DFT-PBE gives cesium hexabromostannate (Fm-3m, #225) a mean atomic volume of 39.6 Å^3/atom.
r2SCAN+rVV10 predicts that zinc silicon nitride (P-6m2, #187) (P = 1.5 GPa) has a mean atomic volume of 11.5 Å^3/atom.
DFT (LDA) gives ordered PdSi0.25Ge0.75 (Pm, #6) (P = 5 GPa) a mean atomic volume of 14.8 Å^3/atom.
DFT-PBEsol gives tetragonal barium titanate (P4mm, #99) a mean atomic volume of 12.7 Å^3/atom. In the lab, BaTiO3 (P4mm) shows a volume of 12.81 Å³/atom (298 K, diffraction).